Calculated properties

DFT-r2SCAN predicts that La₂AuGa₃ in Fmmm has an atomic volume of 24.1 Å3/atom.

DFT-r2SCAN gives Ho₂InGe₂ in P4/mbm an atomic volume of 22.3 Å3/atom. When it is measured, the volume is 21.81 Å³/atom (120 K, diffraction).

DFT-r2SCAN predicts that Cs₃Be₂PaO₆ in P-3m1 has an atomic volume of 18.6 Å3/atom.

DFT-r2SCAN predicts that K3CmSb2O6 in P-3m1 has an atomic volume of 19.4 Å3/atom.

r²SCAN+U gives Ba₂ScMoO₆ in I4/mmm an atomic volume of 13.8 Å3/atom.

DFT-r2SCAN predicts that CrBe₂ in P6₃/mmc has an atomic volume of 9.5 Å3/atom.

r²SCAN+rVV10 predicts that Cs₄CaBr₆ in R-3c has an atomic volume of 41.1 Å3/atom.

r²SCAN+rVV10 gives PdSeI₂ in P-1 an atomic volume of 30.1 Å3/atom.

DFT-r2SCAN predicts that LaAu2O4 in C2/c has an atomic volume of 14.1 Å3/atom.

r²SCAN+rVV10 gives PbCd₅Cl₁₂ in C2/m an atomic volume of 25.6 Å3/atom.

r²SCAN+rVV10 gives Sr6As3O in Cmc21 an atomic volume of 32.6 Å3/atom.

r²SCAN+rVV10 predicts that Na₂Ag₂UTe₄ in C2/m has an atomic volume of 28.5 Å3/atom.

DFT-r2SCAN gives Sc12Fe6Bi in Im-3 an atomic volume of 20.0 Å3/atom.

r²SCAN+U predicts that NaCeSnCl₆ in P-31c has an atomic volume of 29.5 Å3/atom.

DFT-r2SCAN predicts that V₄Al₃ in I4/mmm has an atomic volume of 14.2 Å3/atom.

DFT-r2SCAN gives Na₂Zn₃SnAs₄ in Cm an atomic volume of 22.5 Å3/atom.